Calculated properties

Calculations on the Sr-Mg-Sn compound Sr₂Mg₁₂Sn₇ [P6̄] with DFT-r2SCAN yield a shear modulus of 27.6 GPa, a Young's modulus of 69.0 GPa, a Poisson ratio of 0.25, a density of 4.03 g/cm³, a hydrostatic bulk modulus of 45.7 GPa and a universal anisotropy index of 0.25. With DFT-r2SCAN, we obtain for Ga₂Cu₃CaSb₂O₁₂ [Pn3̄] a shear modulus of 106 GPa, a Young's modulus of 273 GPa, a Poisson ratio of 0.28, a density of 6.45 g/cm³, a hydrostatic bulk modulus of 208 GPa and a universal anisotropy index of 0.01. Calculations on the palladium selenide Pd₅Se₂ [C2/c] with DFT-r2SCAN yield a shear modulus of 25.6 GPa, a Young's modulus of 72.1 GPa, a Poisson ratio of 0.41, a density of 9.97 g/cm³, a hydrostatic bulk modulus of 127 GPa and a universal anisotropy index of 0.83. Calculations on Y₄SbP₂ [Cmcm] with r2SCAN+rVV10 yield a shear modulus of 42.8 GPa, a Young's modulus of 109 GPa, a Poisson ratio of 0.27, a density of 4.97 g/cm³, a hydrostatic bulk modulus of 77.9 GPa and a universal anisotropy index of 0.42. Calculations on RbSbS₂ [P1̄] with r2SCAN+rVV10 yield a shear modulus of 12.0 GPa, a Young's modulus of 30.3 GPa, a Poisson ratio of 0.27, a density of 3.85 g/cm³, a hydrostatic bulk modulus of 21.0 GPa and a universal anisotropy index of 0.90. Calculations on the Ba-Co-Al compound BaCoAl₆ [P4/mmm] with DFT-r2SCAN yield a shear modulus of 47.7 GPa, a Young's modulus of 118 GPa, a Poisson ratio of 0.24, a density of 3.77 g/cm³, a hydrostatic bulk modulus of 74.0 GPa and a universal anisotropy index of 0.02. Calculations on the strontium platinum oxide Sr₂PtO₃ [Immm] with DFT-r2SCAN yield a shear modulus of 64.2 GPa, a Young's modulus of 162 GPa, a Poisson ratio of 0.26, a density of 7.59 g/cm³, a hydrostatic bulk modulus of 106 GPa and a universal anisotropy index of 1.4. Calculations on Li₃KGeO₄ [P1̄] with DFT-r2SCAN yield a shear modulus of 42.3 GPa, a Young's modulus of 105 GPa, a Poisson ratio of 0.24, a density of 3.19 g/cm³, a hydrostatic bulk modulus of 67.6 GPa and a universal anisotropy index of 0.19. Calculations on MgHfNiCu [F-43m] with DFT-r2SCAN yield a shear modulus of 55.3 GPa, a Young's modulus of 145 GPa, a Poisson ratio of 0.31, a density of 8.90 g/cm³, a hydrostatic bulk modulus of 126 GPa and a universal anisotropy index of 0.33. With DFT-r2SCAN, we obtain for the tantalum vanadium antimonide Ta₂VSb [Ama2] a shear modulus of 89.3 GPa, a Young's modulus of 232 GPa, a Poisson ratio of 0.30, a density of 12.9 g/cm³, a hydrostatic bulk modulus of 193 GPa and a universal anisotropy index of 0.60. With DFT-r2SCAN, we obtain for the Ni-Bi compound Ni₃Bi₄ [C2/m] a shear modulus of 34.6 GPa, a Young's modulus of 89.9 GPa, a Poisson ratio of 0.30, a density of 11.1 g/cm³, a hydrostatic bulk modulus of 74.8 GPa and a universal anisotropy index of 0.24. Calculations on the La-Sc-Au compound LaSc₄Au₅ [P4/mmm] with DFT-r2SCAN yield a shear modulus of 37.3 GPa, a Young's modulus of 100 GPa, a Poisson ratio of 0.34, a density of 10.5 g/cm³, a hydrostatic bulk modulus of 105 GPa and a universal anisotropy index of 0.26. With DFT-r2SCAN, we obtain for wadsleyite (Mg2SiO4) [Imma] a shear modulus of 115 GPa, a Young's modulus of 282 GPa, a Poisson ratio of 0.23, a density of 3.47 g/cm³, a hydrostatic bulk modulus of 171 GPa and a universal anisotropy index of 0.14. In experiments on it, the shear modulus is 114 GPa (β, 300 K), the density is 3.44 g/cm³ (β, polycrystal, 298 K, hot-pressed specimen) and the bulk modulus is 174 GPa (β, 298 K). In experiments on Mg2SiO4 (Pnma), the Young's modulus is 198 GPa (296 K, from the bulk modulus and Poisson's ratio measured by Chung). In experiments on Mg2SiO4 (orthorhombic, Pnma), the Poisson's ratio is 0.239 (polycrystal, 293 K). Calculations on NaCrF4 [P21/c] with r2SCAN+U yield a shear modulus of 19.0 GPa, a Young's modulus of 50.6 GPa, a Poisson ratio of 0.33, a density of 3.37 g/cm³, a hydrostatic bulk modulus of 47.8 GPa and a universal anisotropy index of 5.6. Calculations on the zirconium tin selenide ZrSnSe₄ [Imm2] with r2SCAN+rVV10 yield a shear modulus of 14.8 GPa, a Young's modulus of 38.1 GPa, a Poisson ratio of 0.28, a density of 5.49 g/cm³, a hydrostatic bulk modulus of 25.3 GPa and a universal anisotropy index of 6.3. With DFT-r2SCAN, we obtain for Ti8Al4C3O [P-3m1] a shear modulus of 119 GPa, a Young's modulus of 282 GPa, a Poisson ratio of 0.19, a density of 4.14 g/cm³, a hydrostatic bulk modulus of 151 GPa and a universal anisotropy index of 0.02. Calculations on cubic antiperovskite SnBa₃O with r2SCAN+rVV10 yield a shear modulus of 29.1 GPa, a Young's modulus of 71.1 GPa, a Poisson ratio of 0.22, a density of 5.65 g/cm³, a hydrostatic bulk modulus of 42.6 GPa and a universal anisotropy index of 0.01. With r2SCAN+rVV10, we obtain for the barium calcium bismuth arsenide BaCa₂BiAs [P4mm] a shear modulus of 10.1 GPa, a Young's modulus of 27.0 GPa, a Poisson ratio of 0.33, a density of 4.17 g/cm³, a hydrostatic bulk modulus of 25.7 GPa and a universal anisotropy index of 2.5. Calculations on the strontium rhodium boride SrRh₄B₄ [P4₂/n] with DFT-r2SCAN yield a shear modulus of 86.2 GPa, a Young's modulus of 227 GPa, a Poisson ratio of 0.31, a density of 7.87 g/cm³, a hydrostatic bulk modulus of 199 GPa and a universal anisotropy index of 0.23. Calculations on CuAlTe2 [Pm] with r2SCAN+rVV10 yield a shear modulus of 8.6 GPa, a Young's modulus of 23.1 GPa, a Poisson ratio of 0.34, a density of 5.45 g/cm³, a hydrostatic bulk modulus of 20.2 GPa and a universal anisotropy index of 28. When CuAlTe2 (chalcopyrite, I-42d) is measured, the density is 5.5 g/cm³. With DFT-r2SCAN, we obtain for Ni3Zn2As [R-3m] a shear modulus of 56.1 GPa, a Young's modulus of 150 GPa, a Poisson ratio of 0.34, a density of 8.41 g/cm³, a hydrostatic bulk modulus of 154 GPa and a universal anisotropy index of 0.70. With DFT-r2SCAN, we obtain for the La-Ni-Ga compound La₈NiGa₂ [C2/m] a shear modulus of 13.8 GPa, a Young's modulus of 37.0 GPa, a Poisson ratio of 0.34, a density of 6.65 g/cm³, a hydrostatic bulk modulus of 35.9 GPa and a universal anisotropy index of 1.9. With DFT-r2SCAN, we obtain for Ba2Sr2CaTi5O15 [Pm] a shear modulus of 65.9 GPa, a Young's modulus of 169 GPa, a Poisson ratio of 0.28, a density of 5.23 g/cm³, a hydrostatic bulk modulus of 122 GPa and a universal anisotropy index of 1.3. Calculations on the Zn-Ga-Sn compound Zn₂Ga₂Sn [I4/mmm] with DFT-r2SCAN yield a shear modulus of 18.2 GPa, a Young's modulus of 50.0 GPa, a Poisson ratio of 0.37, a density of 6.89 g/cm³, a hydrostatic bulk modulus of 63.9 GPa and a universal anisotropy index of 0.70. Calculations on ZrHf₃CN₃ [Pm3̄m] with DFT-r2SCAN yield a shear modulus of 185 GPa, a Young's modulus of 452 GPa, a Poisson ratio of 0.22, a density of 11.8 g/cm³, a hydrostatic bulk modulus of 270 GPa and a universal anisotropy index of 0.15. Calculations on the Y-Ni-Al compound Y₄Ni₆Al₂₃ [C2/m] with DFT-r2SCAN yield a shear modulus of 69.9 GPa, a Young's modulus of 172 GPa, a Poisson ratio of 0.23, a density of 4.12 g/cm³, a hydrostatic bulk modulus of 106 GPa and a universal anisotropy index of 0.35. With DFT-r2SCAN, we obtain for the Ca-Sc-Mg-Au compound CaScMg₂Au₄ [R3̄m] a shear modulus of 25.0 GPa, a Young's modulus of 67.5 GPa, a Poisson ratio of 0.35, a density of 9.78 g/cm³, a hydrostatic bulk modulus of 72.8 GPa and a universal anisotropy index of 0.64. Calculations on AlBaSi₄O₃N₅ [Cmc2₁] with DFT-r2SCAN yield a shear modulus of 81.8 GPa, a Young's modulus of 207 GPa, a Poisson ratio of 0.27, a density of 3.62 g/cm³, a hydrostatic bulk modulus of 147 GPa and a universal anisotropy index of 0.57. Calculations on the nickel manganese selenide Ni₃MnSe₄ [P4̄3m] with DFT-r2SCAN yield a shear modulus of 20.6 GPa, a Young's modulus of 52.8 GPa, a Poisson ratio of 0.28, a density of 5.86 g/cm³, a hydrostatic bulk modulus of 40.0 GPa and a universal anisotropy index of 0.02. With DFT-r2SCAN, we obtain for SrSeO4 [I41/a] a shear modulus of 35.5 GPa, a Young's modulus of 92.3 GPa, a Poisson ratio of 0.30, a density of 4.59 g/cm³, a hydrostatic bulk modulus of 76.5 GPa and a universal anisotropy index of 0.66. As measured, SrSeO4 (monoclinic, P21/c) has a density of 4.23 g/cm³. Calculations on the strontium vanadium cobalt phosphide SrVCoP₂ [I4̄m2] with DFT-r2SCAN yield a shear modulus of 41.3 GPa, a Young's modulus of 106 GPa, a Poisson ratio of 0.28, a density of 4.83 g/cm³, a hydrostatic bulk modulus of 79.7 GPa and a universal anisotropy index of 0.68. Calculations on HoNi4As2 [P42/mnm] with DFT-r2SCAN yield a shear modulus of 69.8 GPa, a Young's modulus of 183 GPa, a Poisson ratio of 0.31, a density of 9.49 g/cm³, a hydrostatic bulk modulus of 163 GPa and a universal anisotropy index of 0.20.